{"formula": "Ga3AlB2N6", "sg": "Cm", "xc": "LAK", "average volume per atom [Å3/atom]": 9.6}
{"formula": "Pb₂TiZrO₆", "sg": "P4/mmm", "xc": "WC", "average volume per atom [Å3/atom]": 13.3}
{"formula": "AlB₂N₃", "sg": "P6₃/mmc", "case": "1.5 GPa", "xc": "PBE+D3(BJ)", "average volume per atom [Å3/atom]": 10.7}
{"formula": "SrHfCO", "sg": "R3m", "case": "biaxially strained by -0.8% in the (0001) plane", "xc": "PET-OMat-S (machine-learned potential)", "average volume per atom [Å3/atom]": 15.0}
{"formula": "MgO", "sg": "Fm-3m", "case": "-1.6% uniaxial strain along [111]", "xc": "PET-OMat-S (machine-learned potential)", "average volume per atom [Å3/atom]": 9.5, "experiment": "unstrained MgO (Fm-3m): volume = 9.31 Å³/atom (296 K, diffraction)"}
{"formula": "In₂AlAs₂Sb", "sg": "Imm2", "case": "uniaxially strained by -1% along [001]", "xc": "CHGNet 0.3.0 (machine-learned potential)", "average volume per atom [Å3/atom]": 29.5}
{"formula": "Na₂CrO₂", "sg": "Immm", "xc": "SevenNet-l3i5 (machine-learned potential)", "average volume per atom [Å3/atom]": 14.0}
{"formula": "Al₂PAs", "sg": "R3m", "case": "biaxially strained by -2.4% in the (0001) plane", "xc": "PBE", "average volume per atom [Å3/atom]": 21.4}
{"formula": "zinc-blende CdTe", "sg": "F-43m", "case": "-2.4% biaxial strain in the (001) plane", "xc": "PET-OMAD-S (machine-learned potential)", "average volume per atom [Å3/atom]": 33.7, "experiment": "unstrained CdTe (F-43m): volume = 34.01 Å³/atom (diffraction)"}
{"formula": "tetragonal BaNi₂As₂", "sg": "I4/mmm", "case": "1.5 GPa", "xc": "PET-OMat-S (machine-learned potential)", "average volume per atom [Å3/atom]": 19.8}
{"formula": "Ag₉In₅", "sg": "P3m1", "xc": "PET-OMAD-S (machine-learned potential)", "average volume per atom [Å3/atom]": 19.4}
{"formula": "FeCoPdCu", "sg": "Pmmm", "xc": "PET-OMat-S (machine-learned potential)", "average volume per atom [Å3/atom]": 12.6}
{"formula": "wurtzite GaSb", "sg": "P63mc", "xc": "r2SCAN", "average volume per atom [Å3/atom]": 28.7}
{"formula": "TaMoC₂", "sg": "P6̄m2", "case": "3 GPa", "xc": "PET-OMAD-S (machine-learned potential)", "average volume per atom [Å3/atom]": 10.3}
{"formula": "Ba₂BiSbO₆", "sg": "Fm3̄m", "case": "biaxially strained by +1.2% in the (001) plane", "xc": "PET-OMat-S+D3(BJ) (machine-learned potential)", "average volume per atom [Å3/atom]": 16.3, "experiment": "unstrained Ba2BiSbO6 (Fm-3m): volume = 15.79 Å³/atom (diffraction)"}
{"formula": "Sc₅In₂N₇", "sg": "C2/m", "case": "biaxially strained by +1.6% in the (010) plane", "xc": "PBEsol", "average volume per atom [Å3/atom]": 11.8}